MgBe2S3 in Cc by Boltzmann equation in r2SCAN+rVV10 -> proportion of κ_L due to wave-like phonon tunnelling at 300 K (Boltzmann equation, r2SCAN) 0.89 %, r2SCAN Boltzmann-transport lattice thermal conductivity anisotropy (highest/lowest direction) at 300 K 1.14, κ_lat along the lowest-conductivity axis (T = 300 K, r2SCAN+rVV10) 19.8 W/(m·K), average frequency-normalised phonon linewidth at 300 K (Boltzmann transport, r2SCAN) 0.68 %, average lattice thermal conductivity at 300 K from the Boltzmann transport equation with r2SCAN 20.75 W/(m·K)
ordered Sr0.5Ca0.5O in P4/mmm by Boltzmann equation in r2SCAN -> proportion of κ_L due to wave-like phonon tunnelling at 300 K (Boltzmann equation, r2SCAN) 4.00 %, r2SCAN Boltzmann-transport lattice thermal conductivity anisotropy (highest/lowest direction) at 300 K 1.12, minimum over directions of the r2SCAN lattice thermal conductivity (LTC) at 300 K 6.30 W/(m·K), average frequency-normalised phonon linewidth at 300 K (Boltzmann transport, r2SCAN) 6.40 %, average lattice thermal conductivity at 300 K from the Boltzmann transport equation with r2SCAN 6.80 W/(m·K)
γ-dimagnesium silicate by Boltzmann equation in r2SCAN -> proportion of κ_L due to wave-like phonon tunnelling at 300 K (Boltzmann equation, r2SCAN) 1.95 %, r2SCAN Boltzmann-transport lattice thermal conductivity anisotropy (highest/lowest direction) at 300 K 1.00, lowest directional κ_L at 300 K (r2SCAN, phonon BTE) 33.37 W/(m·K), average frequency-normalised phonon linewidth at 300 K (Boltzmann transport, r2SCAN) 0.79 %, average lattice thermal conductivity at 300 K from the Boltzmann transport equation with r2SCAN 33.37 W/(m·K) [experiment: Mg2SiO4 (forsterite, Pnma): thermal conductivity 5.13 W/(m K) (295 K)]
LaNbO3(TeO3) in P-1 by Boltzmann equation in r2SCAN -> proportion of κ_L due to wave-like phonon tunnelling at 300 K (Boltzmann equation, r2SCAN) 16.41 %, r2SCAN Boltzmann-transport lattice thermal conductivity anisotropy (highest/lowest direction) at 300 K 1.78, lowest directional κ_L at 300 K (r2SCAN, phonon BTE) 2.14 W/(m·K), average frequency-normalised phonon linewidth at 300 K (Boltzmann transport, r2SCAN) 2.12 %, directionally averaged lattice contribution to the thermal conductivity at 300 K (DFT, r2SCAN) 3 W/(m·K)
CrSiS3 in P-31m by Boltzmann equation in r2SCAN+rVV10 -> proportion of κ_L due to wave-like phonon tunnelling at 300 K (Boltzmann equation, r2SCAN) 0.55 %, average frequency-normalised phonon linewidth at 300 K (Boltzmann transport, r2SCAN) 0.40 %
BiInS3 in P21/m by Boltzmann equation in r2SCAN+rVV10 -> proportion of κ_L due to wave-like phonon tunnelling at 300 K (Boltzmann equation, r2SCAN) 14.00 %, r2SCAN Boltzmann-transport lattice thermal conductivity anisotropy (highest/lowest direction) at 300 K 2.32, lowest directional κ_L at 300 K (r2SCAN, phonon BTE) 1.02 W/(m·K), average frequency-normalised phonon linewidth at 300 K (Boltzmann transport, r2SCAN) 4.00 %, isotropically averaged lattice contribution to the thermal conductivity at 300 K (vdW-corrected r2SCAN) 1.7 W/(m·K)
ScSbO4 in P21212 by Boltzmann equation in r2SCAN -> proportion of κ_L due to wave-like phonon tunnelling at 300 K (Boltzmann equation, r2SCAN) 1.61 %, r2SCAN Boltzmann-transport lattice thermal conductivity anisotropy (highest/lowest direction) at 300 K 1.58, lowest directional κ_L at 300 K (r2SCAN, phonon BTE) 12.81 W/(m·K), average frequency-normalised phonon linewidth at 300 K (Boltzmann transport, r2SCAN) 0.91 %, directionally averaged lattice contribution to the thermal conductivity at 300 K (DFT, r2SCAN) 16.6 W/(m·K)
Cd2ZnAsI3 in Pm by Boltzmann equation in r2SCAN+rVV10 -> proportion of κ_L due to wave-like phonon tunnelling at 300 K (Boltzmann equation, r2SCAN) 12.43 %, r2SCAN Boltzmann-transport lattice thermal conductivity anisotropy (highest/lowest direction) at 300 K 2.04, lowest directional κ_L at 300 K (r2SCAN, phonon BTE) 0.39 W/(m·K), average frequency-normalised phonon linewidth at 300 K (Boltzmann transport, r2SCAN) 5.71 %, average lattice thermal conductivity at 300 K from the Boltzmann transport equation with r2SCAN 0.62 W/(m·K)
ZnGa2SnN4 in I-4 by Boltzmann equation in r2SCAN -> proportion of κ_L due to wave-like phonon tunnelling at 300 K (Boltzmann equation, r2SCAN) 0.13 %, r2SCAN Boltzmann-transport lattice thermal conductivity anisotropy (highest/lowest direction) at 300 K 1.02, lowest directional κ_L at 300 K (r2SCAN, phonon BTE) 62.96 W/(m·K), average frequency-normalised phonon linewidth at 300 K (Boltzmann transport, r2SCAN) 0.32 %, directionally averaged lattice contribution to the thermal conductivity at 300 K (DFT, r2SCAN) 63.3 W/(m·K)
Y3InSe6 in Cmc21 by Boltzmann equation in r2SCAN+rVV10 -> proportion of κ_L due to wave-like phonon tunnelling at 300 K (Boltzmann equation, r2SCAN) 9.32 %, r2SCAN Boltzmann-transport lattice thermal conductivity anisotropy (highest/lowest direction) at 300 K 1.48, lowest directional κ_L at 300 K (r2SCAN, phonon BTE) 1.68 W/(m·K), average frequency-normalised phonon linewidth at 300 K (Boltzmann transport, r2SCAN) 1.47 %, average lattice thermal conductivity at 300 K from the Boltzmann transport equation with r2SCAN 2.14 W/(m·K)
SrLa2C6 in P21 by Boltzmann equation in r2SCAN -> proportion of κ_L due to wave-like phonon tunnelling at 300 K (Boltzmann equation, r2SCAN) 8.24 %, r2SCAN Boltzmann-transport lattice thermal conductivity anisotropy (highest/lowest direction) at 300 K 1.21, lowest directional κ_L at 300 K (r2SCAN, phonon BTE) 2.77 W/(m·K), average frequency-normalised phonon linewidth at 300 K (Boltzmann transport, r2SCAN) 2.60 %, average lattice thermal conductivity at 300 K from the Boltzmann transport equation with r2SCAN 3.01 W/(m·K)
ordered MgSe0.75S0.25 in R3m by Boltzmann equation in r2SCAN+rVV10 -> proportion of κ_L due to wave-like phonon tunnelling at 300 K (Boltzmann equation, r2SCAN) 1.03 %, r2SCAN Boltzmann-transport lattice thermal conductivity anisotropy (highest/lowest direction) at 300 K 1.49, κ_lat along the lowest-conductivity axis (T = 300 K, r2SCAN+rVV10) 12.2 W/(m·K), average frequency-normalised phonon linewidth at 300 K (Boltzmann transport, r2SCAN) 0.73 %, average lattice thermal conductivity at 300 K from the Boltzmann transport equation with r2SCAN 16.15 W/(m·K)
BiCuS2 in Pnma by Boltzmann equation in r2SCAN+rVV10 -> proportion of κ_L due to wave-like phonon tunnelling at 300 K (Boltzmann equation, r2SCAN) 3.45 %, r2SCAN Boltzmann-transport lattice thermal conductivity anisotropy (highest/lowest direction) at 300 K 2.37, lowest directional κ_L at 300 K (r2SCAN, phonon BTE) 1.82 W/(m·K), average frequency-normalised phonon linewidth at 300 K (Boltzmann transport, r2SCAN) 3.73 %, average lattice thermal conductivity at 300 K from the Boltzmann transport equation with r2SCAN 3.01 W/(m·K) [experiment: thermal conductivity 0.5 W/(m K) (300 K)]
arsenic(III) selenide (As2Se3) in C2/m by Boltzmann equation in r2SCAN+rVV10 -> proportion of κ_L due to wave-like phonon tunnelling at 300 K (Boltzmann equation, r2SCAN) 15.59 %, r2SCAN Boltzmann-transport lattice thermal conductivity anisotropy (highest/lowest direction) at 300 K 3.92, lowest directional κ_L at 300 K (r2SCAN, phonon BTE) 0.61 W/(m·K), average frequency-normalised phonon linewidth at 300 K (Boltzmann transport, r2SCAN) 4.87 %, average lattice thermal conductivity at 300 K from the Boltzmann transport equation with r2SCAN 1.35 W/(m·K) [experiment: As2Se3 (phase not stated): thermal conductivity 1.4 W/(m K) (polycrystal, 300 K, approximate value)]
Sr3La4O9 in Cc by Boltzmann equation in r2SCAN -> proportion of κ_L due to wave-like phonon tunnelling at 300 K (Boltzmann equation, r2SCAN) 26.78 %, r2SCAN Boltzmann-transport lattice thermal conductivity anisotropy (highest/lowest direction) at 300 K 1.05, lowest directional κ_L at 300 K (r2SCAN, phonon BTE) 2.33 W/(m·K), average frequency-normalised phonon linewidth at 300 K (Boltzmann transport, r2SCAN) 3.37 %, directionally averaged lattice contribution to the thermal conductivity at 300 K (DFT, r2SCAN) 2.4 W/(m·K)
SbAs3O6 in P4332 by Boltzmann equation in r2SCAN+rVV10 (remark: relaxed again to a volume 15% smaller than its try's) -> proportion of κ_L due to wave-like phonon tunnelling at 300 K (Boltzmann equation, r2SCAN) 18.30 %, average frequency-normalised phonon linewidth at 300 K (Boltzmann transport, r2SCAN) 1.35 %
ordered SiTe0.5S1.5 in P21/c by Boltzmann equation in r2SCAN+rVV10 -> proportion of κ_L due to wave-like phonon tunnelling at 300 K (Boltzmann equation, r2SCAN) 5.63 %, r2SCAN Boltzmann-transport lattice thermal conductivity anisotropy (highest/lowest direction) at 300 K 12.48, lowest directional κ_L at 300 K (r2SCAN, phonon BTE) 0.36 W/(m·K), average frequency-normalised phonon linewidth at 300 K (Boltzmann transport, r2SCAN) 1.11 %, isotropically averaged lattice contribution to the thermal conductivity at 300 K (vdW-corrected r2SCAN) 2.3 W/(m·K)
Ge3As2P in C2/m by Boltzmann equation in r2SCAN+rVV10 -> proportion of κ_L due to wave-like phonon tunnelling at 300 K (Boltzmann equation, r2SCAN) 0.36 %, lattice thermal conductivity anisotropy κ_max/κ_min at 300 K (dispersion-corrected r2SCAN) 14.2, lowest directional κ_L at 300 K (r2SCAN, phonon BTE) 2.38 W/(m·K), mean phonon Γ/ω (r2SCAN+vdW, 300 K) 0.4 %, average lattice thermal conductivity at 300 K from the Boltzmann transport equation with r2SCAN 16.78 W/(m·K)
Ag2MgSiTe4 in Pc by Boltzmann equation in r2SCAN -> proportion of κ_L due to wave-like phonon tunnelling at 300 K (Boltzmann equation, r2SCAN) 12.08 %, r2SCAN Boltzmann-transport lattice thermal conductivity anisotropy (highest/lowest direction) at 300 K 1.21, lowest directional κ_L at 300 K (r2SCAN, phonon BTE) 0.73 W/(m·K), mean relative phonon linewidth at 300 K (r2SCAN) 4.1 %, average lattice thermal conductivity at 300 K from the Boltzmann transport equation with r2SCAN 0.81 W/(m·K)
La3YO6 in Ia-3 by Boltzmann equation in r2SCAN -> proportion of κ_L due to wave-like phonon tunnelling at 300 K (Boltzmann equation, r2SCAN) 10.00 %, r2SCAN Boltzmann-transport lattice thermal conductivity anisotropy (highest/lowest direction) at 300 K 1.00, minimum over directions of the r2SCAN lattice thermal conductivity (LTC) at 300 K 6.40 W/(m·K), average frequency-normalised phonon linewidth at 300 K (Boltzmann transport, r2SCAN) 2.10 %, average lattice thermal conductivity at 300 K from the Boltzmann transport equation with r2SCAN 6.42 W/(m·K)
rock-salt lead monotelluride by Boltzmann equation in r2SCAN+rVV10 -> proportion of κ_L due to wave-like phonon tunnelling at 300 K (Boltzmann equation, r2SCAN) 6.00 %, r2SCAN Boltzmann-transport lattice thermal conductivity anisotropy (highest/lowest direction) at 300 K 1.00, lowest directional κ_L at 300 K (r2SCAN, phonon BTE) 1.77 W/(m·K), average frequency-normalised phonon linewidth at 300 K (Boltzmann transport, r2SCAN) 5.30 %, average lattice thermal conductivity at 300 K from the Boltzmann transport equation with r2SCAN 1.77 W/(m·K) [experiment: thermal conductivity 2.3 W/(m K) (300 K, lattice part)]
Sc2IrO6 in P42/mnm by Boltzmann equation in r2SCAN -> proportion of κ_L due to wave-like phonon tunnelling at 300 K (Boltzmann equation, r2SCAN) 2.53 %, average frequency-normalised phonon linewidth at 300 K (Boltzmann transport, r2SCAN) 1.64 %
magnesium hydroxide bromide (Mg(OH)Br) in P63mc by Boltzmann equation in r2SCAN+rVV10 -> proportion of κ_L due to wave-like phonon tunnelling at 300 K (Boltzmann equation, r2SCAN) 5.00 %, lattice thermal conductivity anisotropy κ_max/κ_min at 300 K (dispersion-corrected r2SCAN) 2.5, lowest directional κ_L at 300 K (r2SCAN, phonon BTE) 2.67 W/(m·K), mean phonon Γ/ω (r2SCAN+vdW, 300 K) 5.5 %, average lattice thermal conductivity at 300 K from the Boltzmann transport equation with r2SCAN 5.34 W/(m·K)
ZrSn2Se4 in R-3m by Boltzmann equation in r2SCAN+rVV10 -> proportion of κ_L due to wave-like phonon tunnelling at 300 K (Boltzmann equation, r2SCAN) 1.53 %, average frequency-normalised phonon linewidth at 300 K (Boltzmann transport, r2SCAN) 1.35 %
Cu2BeSnTe4 in I-4 by Boltzmann equation in r2SCAN+rVV10 -> proportion of κ_L due to wave-like phonon tunnelling at 300 K (Boltzmann equation, r2SCAN) 0.57 %, r2SCAN Boltzmann-transport lattice thermal conductivity anisotropy (highest/lowest direction) at 300 K 1.17, lowest directional κ_L at 300 K (r2SCAN, phonon BTE) 8.39 W/(m·K), average frequency-normalised phonon linewidth at 300 K (Boltzmann transport, r2SCAN) 1.01 %, average lattice thermal conductivity at 300 K from the Boltzmann transport equation with r2SCAN 9.36 W/(m·K)
Ga2AlN3 in Imm2 by Boltzmann equation in r2SCAN -> proportion of κ_L due to wave-like phonon tunnelling at 300 K (Boltzmann equation, r2SCAN) 0.07 %, r2SCAN Boltzmann-transport lattice thermal conductivity anisotropy (highest/lowest direction) at 300 K 1.31, lowest directional κ_L at 300 K (r2SCAN, phonon BTE) 114.26 W/(m·K), average frequency-normalised phonon linewidth at 300 K (Boltzmann transport, r2SCAN) 0.33 %, directionally averaged lattice contribution to the thermal conductivity at 300 K (DFT, r2SCAN) 127.0 W/(m·K)
KLa2Ga3Ge5As4O2 in P2/m by Boltzmann equation in r2SCAN -> proportion of κ_L due to wave-like phonon tunnelling at 300 K (Boltzmann equation, r2SCAN) 4.63 %, lattice thermal conductivity anisotropy κ_max/κ_min at 300 K (r2SCAN) 4.4, minimum over directions of the r2SCAN lattice thermal conductivity (LTC) at 300 K 2.03 W/(m·K), mean relative phonon linewidth at 300 K (r2SCAN) 1.0 %, average lattice thermal conductivity at 300 K from the Boltzmann transport equation with r2SCAN 6.37 W/(m·K)
Li3Be3As2P in Cmcm by Boltzmann equation in r2SCAN -> proportion of κ_L due to wave-like phonon tunnelling at 300 K (Boltzmann equation, r2SCAN) 12.46 %, lattice thermal conductivity anisotropy κ_max/κ_min at 300 K (r2SCAN) 3.2, minimum over directions of the r2SCAN lattice thermal conductivity (LTC) at 300 K 1.19 W/(m·K), mean relative phonon linewidth at 300 K (r2SCAN) 5.2 %, average lattice thermal conductivity at 300 K from the Boltzmann transport equation with r2SCAN 2.88 W/(m·K)
InGa3N4 in Cm by Boltzmann equation in r2SCAN -> proportion of κ_L due to wave-like phonon tunnelling at 300 K (Boltzmann equation, r2SCAN) 0.09 %, r2SCAN Boltzmann-transport lattice thermal conductivity anisotropy (highest/lowest direction) at 300 K 1.41, lowest directional κ_L at 300 K (r2SCAN, phonon BTE) 67.26 W/(m·K), average frequency-normalised phonon linewidth at 300 K (Boltzmann transport, r2SCAN) 0.28 %, average lattice thermal conductivity at 300 K from the Boltzmann transport equation with r2SCAN 79.30 W/(m·K) [experiment: In0.25Ga0.75N (alloy, P63mc): thermal conductivity 2.8 W/(m K) (film, 608 nm, 295 K, time-domain thermoreflectance)]
Tm(OH)2Cl in Pnma by Boltzmann equation in r2SCAN+D4 -> proportion of κ_L due to wave-like phonon tunnelling at 300 K (Boltzmann equation, r2SCAN) 7.00 %, average lattice thermal conductivity at 300 K from the Boltzmann transport equation with r2SCAN 5.22 W/(m·K), mean phonon Γ/ω (r2SCAN+vdW, 300 K) 5.3 %, lowest directional κ_L at 300 K (r2SCAN, phonon BTE) 2.23 W/(m·K), lattice thermal conductivity anisotropy κ_max/κ_min at 300 K (dispersion-corrected r2SCAN) 3.9
CsGd2CuS4 in Cmcm by Boltzmann equation in r2SCAN+rVV10 -> proportion of κ_L due to wave-like phonon tunnelling at 300 K (Boltzmann equation, r2SCAN) 4.05 %, average frequency-normalised phonon linewidth at 300 K (Boltzmann transport, r2SCAN) 1.75 %
ordered ZnSiSb0.5As1.5 in C2 by Boltzmann equation in r2SCAN -> proportion of κ_L due to wave-like phonon tunnelling at 300 K (Boltzmann equation, r2SCAN) 0.41 %, r2SCAN Boltzmann-transport lattice thermal conductivity anisotropy (highest/lowest direction) at 300 K 1.10, lowest directional κ_L at 300 K (r2SCAN, phonon BTE) 15.81 W/(m·K), average frequency-normalised phonon linewidth at 300 K (Boltzmann transport, r2SCAN) 0.53 %, average lattice thermal conductivity at 300 K from the Boltzmann transport equation with r2SCAN 16.52 W/(m·K)